Task: estimate the RPBE result for GeSnC2 (space group R3m) (remark: doubtful: the gap is so narrow that the bands may be crossed or inverted).
Answer: theoretical direct band gap 0.023 eV

Q: What does PBEsol+U give for AlFeLa2O6 (space group Fm-3m, cubic) (at 2.5 GPa)?
A: The largest atomic spin magnetic moment is 3.893 μ_B.

Experiment gives unstrained Co (P63/mmc) an ordered moment of 1.72 μB (for Co, 0 K, neutron diffraction).
Q: What does WC give for α-cobalt (space group P6_3/mmc, hexagonal) (+1.6% equibiaxial strain in (0001))?
A: The mean density of states in a window of roughly ±0.2 eV centred on EF is 0.824 states/eV per atom, the spin polarisation of the electronic states near the Fermi level is -62.64 % and the largest atomic spin magnetic moment is 1.612 μ_B.

Task: estimate the PBEsol result for Bi2Sn3 (space group Pn-3m, cubic).
Answer: volume 37.4 Å³/atom

Task: estimate the LDA result for MoW3Se6Te2 (space group Pmm2, orthorhombic).
Answer: average electron effective mass 0.63 m_e

Q: What does PBE give for Ru3VTa2B3 (space group Pmma, orthorhombic)?
A: The heat of formation is -0.55 eV/atom.

Q: What does LDA give for CuAgZr2Si4 (space group P-4m2, tetragonal) ([110] axis strained uniaxially by -0.5%)?
A: The volume is 15.5 Å³/atom.

Q: What does r2SCAN+D3(BJ) give for InBNP (space group R3m, rhombohedral)?
A: The volume is 13.8 Å³/atom.

Task: estimate the HSE06 result for PZT 50/50 (space group P4/mmm, tetragonal).
Answer: theoretical direct band gap 3.320 eV

Task: estimate the PBE result for alpha-quartz beryllium fluoride (space group P3_121, trigonal) (strained +2.25% in shear between [11-20] and [0001]) (remark: without LO-TO splitting).
Answer: highest phonon wavenumber at q = 0 (without LO–TO splitting) 849 cm-1

Q: What does SevenNet-0 (machine-learned potential) give for Ge6Si5C (space group P3m1)?
A: The volume is 20.3 Å³/atom.

Q: What does PBE give for DyCaSrSbO6 (space group F-43m, cubic)?
A: The mean density of states in a window of roughly ±0.2 eV centred on EF is 0.658 states/eV per atom, the spin polarisation of the electronic states near the Fermi level is -100 % and the largest atomic spin magnetic moment is 4.819 μ_B.

Task: estimate the HSE06@PBE result for ZrGeSi2O8 (space group C2).
Answer: theoretical energy band gap 6.29 eV

In experiments on GeO2 (P42/mnm), the volume is 9.21 Å³/atom (diffraction).
Task: estimate the PBEsol result for GeO2 (space group C2/c).
Answer: volume 15.7 Å³/atom

Q: What does CHGNet 0.3.0 (machine-learned potential) give for Al3PAs2 (space group Imm2, orthorhombic) (at 6 GPa)?
A: The volume is 20.8 Å³/atom.

Q: What does PBEsol give for WLiO2 (space group R-3m, rhombohedral)?
A: The mean density of states in a window of roughly ±0.2 eV centred on EF is 0.214 states/eV per atom and the average electron speed at the Fermi level is 7.489 10⁵ m/s.

Experiment gives GaAs (F-43m) a volume of 22.59 Å³/atom (diffraction).
Q: What does BLYP give for 2H-gallium arsenide?
A: The volume is 25.4 Å³/atom.

Q: What does r²SCAN give for an ultrathin sheet of platinum dioxide?
A: The CBM depth below vacuum is 5.31 eV.

Task: estimate the SevenNet-0 (machine-learned potential) result for Ni5PtFeMn (space group Immm, orthorhombic) ([001] axis strained uniaxially by +2%).
Answer: volume 11.9 Å³/atom

Task: estimate the LDA result for Sc7Mg (space group P-6m2, hexagonal) (-1.2% equibiaxial strain in (0001)).
Answer: εzz (z normal to the (0001) plane) 0.831 %

Task: estimate the PBEsol result for tetragonal strontium stannate (+3% biaxial strain parallel to (100), zero out-of-plane strain).
Answer: E_strain 24.15 meV atom⁻¹ and mean in-plane stress σ∥ (positive = tensile) 9.328 GPa

Q: What does PBE give for GaLiAsCl (space group I2_12_12_1, orthorhombic) (remark: doubtful)?
A: The εs is 21.4.

Task: estimate the HSE06 result for MoSn2Te6 (space group C2/m).
Answer: theoretical energy band gap 0.00 eV

Q: What does PBE give for Ti5SiN8 (space group I-4)?
A: The hole eff. mass (directional harmonic avg.) is 1.595 m_e.